Simulation summary

tetragonal K2SbNbO6 in No. 123 / MACE-MPA-0 (machine-learned potential) / average volume per atom: 13.2 Å³/atom
rhombohedral ordered Hg0.5Zn0.5Te in No. 160, (11-20) plane strained biaxially by +3.6% / PBE+D4 / average volume per atom: 33.4 Å³/atom
tetragonal CaTiO3 in No. 99 / PBE+U / average volume per atom: 12.2 Å³/atom; vs lab value: CaTiO3 (Pnma): volume = 11.17 Å³/atom (diffraction)
Al2AsBi in R3m / PET-OMat-S (machine-learned potential) / average volume per atom: 28.3 Å³/atom
tetragonal ordered Cd0.25Zn0.75S0.5Te0.5 in No. 115 / DFT (PBE) / average volume per atom: 25.9 Å³/atom
tetragonal ordered Ge0.2Sn0.8S0.4Te0.6 in No. 107 / SevenNet-l3i5 (machine-learned potential) / average volume per atom: 29.1 Å³/atom
trigonal Ag2CuSn in No. 156 / SevenNet-0 (machine-learned potential) / average volume per atom: 18.7 Å³/atom
monoclinic ordered Hf0.25Zr0.5Ti0.25N in No. 10, (001) plane strained biaxially by +3.6% / DFT (r2SCAN) / average volume per atom: 11.8 Å³/atom